DFT results

rhombohedral AlAu [R-3m, no. 166] by MS2 -> D(E) averaged from about 0.2 eV below to about 0.2 eV above E_F 0.352 states/eV per atom
cubic BaFeO3 [Pm-3m, no. 221] by WC -> cell volume per atom 11.9 Å^3/atom; vs measured: BaFeO3 (R3m): volume 13.08 Å³/atom (293 K, diffraction)
cubic PbSi [Fm-3m, no. 225] by RPBE -> D(E) averaged from about 0.2 eV below to about 0.2 eV above E_F 0.582 states/eV per atom, average Fermi velocity 13.40 10⁵ m/s
hexagonal LuBaPI2 [P-6m2, no. 187], under 6 GPa by PBE0 -> calculated bandgap energy 1.79 eV
trigonal Cu2SSe [P3m1, no. 156] by MACE-MPA-0 (machine-learned potential) -> formation enthalpy -0.16 eV/atom
2H-ZnS, +2.25% uniaxial deformation along [0001], cell otherwise fixed by rev-vdW-DF2 -> calculated E_g^dir 1.757 eV; vs measured: unstrained ZnS (2H, P63mc): band gap 3.91 eV (2 K, gap at Gamma)
monoclinic Ag3Pd3Sn2 [Pm, no. 6] by SevenNet-0 (machine-learned potential) -> lowest zone-centre optic mode frequency (negative when imaginary) 39.88 cm⁻¹
monoclinic SnGe2C3 [Cc, no. 9], P1 atomic arrangement by GGA-PBEsol -> cell volume per atom 13.1 Å^3/atom